Task: estimate the rVV10 result for Sr4Ag3Ga (Pmm2) (remark: doubtful: it includes the strain energy of another functional's geometry).
Answer: ΔH_f -0.35 eV atom⁻¹

Task: estimate the PET-OMat-S (machine-learned potential) result for PtCu3 (Pmm2, No. 25).
Answer: ΔH_f -0.10 eV atom⁻¹
Experiment gives PtCu3 (Pm-3m) a formation enthalpy of -43.2 kJ/mol, or -0.112 eV per atom.

Q: What does r2SCAN meta-GGA give for WAlF6 (Fm-3m, No. 225)?
A: The ΔH_f is -2.74 eV atom⁻¹.

Task: estimate the HSE06 hybrid DFT result for Ga3Sn2 (R-3m).
Answer: ΔH_f 0.14 eV atom⁻¹

Q: What does PET-OMat-S (machine-learned potential) give for Rh5Ni2 (I4/mmm)?
A: The ΔH_f is 0.03 eV atom⁻¹.

Q: What does N12 give for LiZr3O6 (Cm) (remark: doubtful: it includes the strain energy of another functional's geometry)?
A: The ΔH_f is -3.03 eV atom⁻¹.

Q: What does r²SCAN+SOC give for Pt2In3 (P-3m1, No. 164)?
A: The ΔH_f is -0.56 eV atom⁻¹.

Q: What does r2SCAN meta-GGA give for Ta4ZnPbC2 (P-6m2)?
A: The ΔH_f is -0.32 eV atom⁻¹.